Computed values

| Formula | Symmetry | System | measured | Method | Remark | Ionization energy [eV] |
|---|---|---|---|---|---|---|
| zinc blende aluminum phosphide (110) | - | 9.7 Å film | - | PBE+D3 | - | 5.72 |
| GeSiO₄ (100) | P4̄2₁m | 8.5 Å film | - | optB88-vdW | - | 8.51 |
| indium phosphide (InP) | - | slab model of the (110) surface, about 13 Å thick | - | GGA-PBEsol | - | 5.19 |
| Sn₂S₃Te (110) | Imm2 | 10.9 Å film | - | GGA-PBEsol | - | 5.38 |
| rutile HfO2 | P42/mnm | (001) surface, 4.8 Å film | - | LAK | - | 5.12 |
| MgZnO2 | P3m1 | (11-20) surface, 6.5 Å film | - | HSE06@PBE | - | 7.27 |
| NaLaCd₄P₄ (100) | P2/m | 21.0 Å film | - | HSE06@PBE | - | 4.58 |
| Cu₃In₂AlO₆ (100) | C2/m | 7.0 Å film | - | SCAN | - | 5.74 |
| CdSb | Pbca | (010) surface, 12.2 Å film | - | DFT-LDA | - | 4.59 |
| B1 lithium hydride (001) | - | 16.1 Å film | - | rSCAN | - | 4.35 |
| Bi₃SbS₂Te₄ | Cm | isolated sheet, 1 layer | - | PBEsol+D3(BJ) | doubtful | 5.16 |
| BiSb₅Se₃Te₆ | Cm | isolated sheet, 1 layer | - | PBE+D3(BJ) | - | 4.95 |
| chalcopyrite copper indium diselenide (110) | - | 8.3 Å film | CuInSe2 (I-42d): ionisation energy = 5.65 eV (single crystal, (011) face, photoelectron spectroscopy) | GGA-PBE | - | 5.02 |
| wurtzite AlN | P63mc | (11-20) surface, 6.3 Å film | AlN (P63mc): ionisation energy = 9.5 eV (air-exposed epitaxial film, unchanged after sputter and anneal, synchrotron ARUPS) | HSE03 | - | 6.51 |
| B₂NP (112̄0) | R3m | 7.2 Å film | - | GGA-PBEsol | - | 5.02 |
| MgHg₂Te₃ (100) | I4̄m2 | 9.2 Å film | - | GGA-PBEsol | - | 5.21 |
| MnBi₂Te₄ | R3̄m | isolated sheet, 2 layers | - | rev-vdW-DF2 | - | 4.81 |
| Mo₂SeSTe₂ | - | isolated sheet | - | HSE06 hybrid DFT | doubtful | 6.10 |
| BiSbSe₃ | - | isolated sheet | - | HSEsol | doubtful | 6.13 |
| Cs2TiCl6 | Fm-3m | (111) surface, 17.6 Å film | - | GGA-PBEsol | - | 6.59 |
| Janus SnSSe | P3m1 | sheet, 3 layers | - | HSE06@PBE | doubtful | 6.86 |
| InGaAlAs3 | Imm2 | (010) surface, 8.2 Å film | - | GGA-PBEsol | - | 5.04 |
| baddeleyite (zirconia) | - | (001)-oriented surface, 10.4 Å film | - | RPBE | - | 6.61 |
| GST124 (GeSb₂Te₄) | R3m | isolated sheet, 1 layer | - | r2SCAN+rVV10 | doubtful | 4.67 |